Simulation summary

## BeZnO2 (I-42d), (110) surface, 7.6 Å film
HSE06@PBE results
theoretical smallest valence-to-conduction band gap at the same k-point: 4.552 eV

## orthorhombic tin monoxide (SnO) (Pmn2₁, No. 31), nanosheet, 1 layer thick
HSE06@PBE results
theoretical smallest valence-to-conduction band gap at the same k-point: 3.612 eV
expt.: bulk SnO (P4/nmm): smallest direct gap = 2.5 eV

## monoclinic silica (SiO₂) (Cc, No. 9)
HSE06@PBE results
theoretical smallest valence-to-conduction band gap at the same k-point: 7.423 eV
expt.: SiO2 (P42/mnm): optical gap = 8.75 eV (single crystal, 290 K, optical absorption threshold)

## CsLiBr2 (P4/nmm), (100) surface, 15.7 Å film
PBE+D3 results
theoretical smallest valence-to-conduction band gap at the same k-point: 4.187 eV

## (112̄0)-oriented wurtzite cadmium telluride surface (P6₃mc, No. 186), 7.0 Å thick
HSE06@PBE results
theoretical smallest valence-to-conduction band gap at the same k-point: 2.411 eV
expt.: CdTe (P63mc): band gap = 1.47 eV (film, UV-Vis absorption)

## monoclinic WMoSe₂Te₂ (Pm, No. 6), nanosheet, thickness of 2 layers
rev-vdW-DF2 results
theoretical smallest valence-to-conduction band gap at the same k-point: 1.179 eV

## (100)-oriented orthorhombic InGaN₂ surface (Pmn2₁, No. 31), 8.5 Å thick
HSE06@PBE results
theoretical smallest valence-to-conduction band gap at the same k-point: 1.667 eV
expt.: In0.5Ga0.5N (alloy, wurtzite, P63mc): band gap = 1.75 eV (film, 295 K, optical absorption)

## (010)-oriented monoclinic ZrSiN₂O surface (Cc, No. 9), 8.6 Å thick
HSE results
theoretical smallest valence-to-conduction band gap at the same k-point: 3.704 eV

## tetragonal MgZnF₄ (P4̄2₁m, No. 113)
GLLB-SC results
theoretical smallest valence-to-conduction band gap at the same k-point: 8.753 eV

## orthorhombic Ti₄N₄Cl₃Br (Fmm2, No. 42), nanosheet, thickness of 2 layers
vdW-DF2 results
theoretical smallest valence-to-conduction band gap at the same k-point: 0.460 eV

## cotunnite (lead chloride) (Pnma, No. 62), (010) face, 6.7 Å thick
GLLB-SC results
theoretical smallest valence-to-conduction band gap at the same k-point: 4.934 eV
expt.: PbCl2 (Pnma): band gap = 4.86 eV (probably a direct gap, at an unstated temperature, from optical spectra, on microcrystals embedded in NaCl)

## skippenite (Bi2Se2Te) (R-3m)
HSE06@PBE results
theoretical smallest valence-to-conduction band gap at the same k-point: 0.944 eV
expt.: Bi2Se2Te (alloy, R-3m): band gap = 0.25 eV (ARPES at 10-80 K)

## LiCuClBr (P3m1), (11-20) surface, 3.9 Å film
HSE results
theoretical smallest valence-to-conduction band gap at the same k-point: 4.125 eV

## 1T-HfS2 (P-3m1), sheet, 3 layers
GGA-PBE results
theoretical smallest valence-to-conduction band gap at the same k-point: 2.021 eV

## (112̄0)-oriented rhombohedral InGaPAs surface (R3m, No. 160), 6.2 Å thick
HSE results
theoretical smallest valence-to-conduction band gap at the same k-point: 1.259 eV

## (110)-oriented chalcopyrite copper indium telluride surface, 8.7 Å thick
HSE results
theoretical smallest valence-to-conduction band gap at the same k-point: 1.552 eV
expt.: bulk CuInTe2 (I-42d): band gap = 0.95 eV